Computed values

orthorhombic SiGe (No. 25), +2.4% biaxial strain in the (001) plane; GW (G₀W₀@PBEsol); theoretical band gap E_g 0.52 eV [experiment: Si0.5Ge0.5 (alloy, amorphous): optical gap 1.43 eV (film, hydrogenated a-Si,Ge:H, about 50 at.% Ge, magnetron sputtered, Tauc plot)]
hexagonal CaMg9Co2 (No. 191); DFT-LDA; theoretical band gap E_g 0.00 eV
trigonal HfVMoN3 (No. 156), at 4.5 GPa; DFT (r2SCAN); theoretical band gap E_g 0.21 eV
orthorhombic CuAuBrI (No. 25), at 3 GPa; DFT (PBEsol); theoretical band gap E_g 0.00 eV
hexagonal LaPt3B (No. 191), +1.6% biaxial strain in the (0001) plane; DFT (PBE); theoretical band gap E_g 0.00 eV
trigonal Ru2PtAg (No. 156), -1.5% biaxial strain in the (0001) plane; DFT (PBEsol); theoretical band gap E_g 0.00 eV
orthorhombic MgCd2Se3 (No. 36); GLLB-SC; theoretical band gap E_g 2.46 eV
monoclinic Ge4Si (No. 12), -0.8% biaxial strain in the (100) plane; DFT (PBE); theoretical band gap E_g 0.21 eV [experiment: unstrained Ge0.8Si0.2 (diamond, random alloy, Fd-3m): band gap 0.85 eV (300 K)]
tetragonal HgZn2SeTe2 (No. 119); DFT (r2SCAN); theoretical band gap E_g 0.57 eV
monoclinic Sn2Ge2SeS2Te (No. 6); DFT-LDA; theoretical band gap E_g 0.39 eV
RuPdNi2Ge4 (Pm), +1% biaxial strain in the (001) plane; DFT-LDA; theoretical band gap E_g 0.00 eV
orthorhombic ZnSiN2 (Pna21); HSE06@PBE; theoretical band gap E_g 4.96 eV